Simulation summary

Task: estimate the DFT (r2SCAN) result for Na3Ta8N12 (C2/m).
Answer: volume 11 Å³/atom

Q: What does DFT (r2SCAN) give for zirconium oxide (ZrO2) (No. 60)?
A: The volume is 12 Å³/atom.
Experimentally, ZrO2 (P21/c) has a volume of 11.88 Å³/atom (diffraction).